DFT results

Crystal, Symmetry, Functional, Result, experiment
RbLiSe, P4/nmm, PET-OMAD-S (machine-learned potential), elastic constant C44 11.75 GPa; ν (Hill average) 0.238; v_L (polycrystal) 3.386 km s⁻¹; isotropic aggregate V_S 1.984 km s⁻¹; Debye temperature derived from elastic moduli 221.7 K, -
Hg2STe, P-4m2, PBEsol, elastic constant C44 10.04 GPa; ν (Hill average) 0.398; v_L (polycrystal) 2.863 km s⁻¹; isotropic aggregate V_S 1.181 km s⁻¹; Debye temperature derived from elastic moduli 128.1 K, -
In2PN, R3m, PET-OMAD-S (machine-learned potential), elastic constant C44 27.72 GPa; ν (Hill average) 0.326; Vickers hardness predicted by an empirical model 5.094 GPa; v_L (polycrystal) 4.803 km s⁻¹; isotropic aggregate V_S 2.443 km s⁻¹; Debye temperature derived from elastic moduli 299.4 K, -
rhombohedral Bi, R-3m, PET-OMAD-S (machine-learned potential), elastic constant C44 16.79 GPa; ν (Hill average) 0.316; v_L (polycrystal) 2.300 km s⁻¹; isotropic aggregate V_S 1.193 km s⁻¹; Debye temperature derived from elastic moduli 122.2 K, "C44 = 11.3 GPa (single crystal, 293 K, ultrasonic), Poisson's ratio = 0.33 (polycrystal, 295 K), longitudinal speed of sound = 2.18 km/s (polycrystal, 293 K), transverse speed of sound = 1.1 km/s (293 K, isotropic solid), Debye temperature = 120 K (approximate value)"